First-principles data

formula, space group, case, functional, remark, highest Γ-point phonon frequency [cm^-1], measured
α-platinic oxide, P-3m1, (0001) in-plane biaxial strain of +3.6%, rVV10, without LO-TO splitting, 498, "unstrained PtO2 (α, P-3m1): highest zone-centre phonon 560 cm⁻¹ (Eg, highest of Raman-active modes only, Raman scattering)"
LuAlO3, R3m, -, MACE-MPA-0 (machine-learned potential), without LO-TO splitting, 630, -
HfNbN2, P4/mmm, -, MACE-MPA-0 (machine-learned potential), without LO-TO splitting, 449, -
zincblende aluminum monophosphide, -, -, PBEsol, without LO-TO splitting, 435, zone-centre TO phonon 54.5 meV (zincblende)
Fe2PtNi, Pmmm, -, EAM (force field), without LO-TO splitting, 280, -
PbHg3Zn2S6, P3m1, -, PET-MAD-S 1.6 (machine-learned potential), without LO-TO splitting, 322, -
4H-Ge, P63/mmc, "+2.25% biaxial strain in the (0001) plane, other dimensions held", CHGNet 0.3.0 (machine-learned potential), without LO-TO splitting, 164, "unstrained Ge (diamond, Fd-3m): highest zone-centre phonon 300.6 cm⁻¹ (Raman)"
CrRuPt2Cd2, R3m, -, PET-OMat-S (machine-learned potential), without LO-TO splitting, 173, -
lead(II) titanate, R3m, -, PBE, without LO-TO splitting, 568, "PbTiO3 (tetragonal, P4mm): highest zone-centre phonon 794 cm⁻¹ (single crystal, A1(LO3) mode, Raman)"
ZrTaNb2N4, P3m1, -, SevenNet-l3i5 (machine-learned potential), without LO-TO splitting, 718, -
aluminium antimonide, -, -, PET-OMat-S+D3(BJ) (machine-learned potential), without LO-TO splitting, 317, highest zone-centre phonon 319 cm⁻¹ (infrared reststrahlen reflectivity)
CoPtAgAl, P4mm, -, SevenNet-l3i5 (machine-learned potential), without LO-TO splitting, 318, -
Zn4S2SeTe, P3m1, -, PBEsol, without LO-TO splitting, 329, -
La2MgTl, Fm-3m, -, PET-OMat-S (machine-learned potential), without LO-TO splitting, 174, -
ScAl3C3, P-6m2, -, r2SCAN, without LO-TO splitting, 727, -
ordered In0.2Ga0.8As, R3m, -, PBE, without LO-TO splitting, 259, -
Ca4BiAs, I4mm, -, PET-OMAD-S (machine-learned potential), without LO-TO splitting, 228, -
TaRhCo2, P4/mmm, -, PBE, without LO-TO splitting, 247, -
rutile GeO2, P42/mnm, at 3 GPa, TPSS, without LO-TO splitting, 838, "GeO2 (rutile-type, P42/mnm) at ambient pressure: highest zone-centre phonon 873 cm⁻¹ (300 K, micro-Raman spectroscopy)"
TiTaRu2, Fm-3m, at 3 GPa, SevenNet-0 (machine-learned potential), without LO-TO splitting, 174, -
InBSb2, R3m, -, PET-MAD-S 1.6 (machine-learned potential), without LO-TO splitting, 541, -
hafnium trisulphide, P21/m, (001) in-plane biaxial strain of +3%, PBE+D3(BJ), without LO-TO splitting, 515, "unstrained HfS3 (monoclinic P2_1/m, P21/m): highest zone-centre phonon 524 cm⁻¹ (single crystal, 300 K, Raman)"
Sc3BSn, Pm-3m, "+2% uniaxial strain along [111], other dimensions held", PBEsol, without LO-TO splitting, 478, -
EuPbHfTiO6, F-43m, -, MACE-MPA-0 (machine-learned potential), without LO-TO splitting, 797, -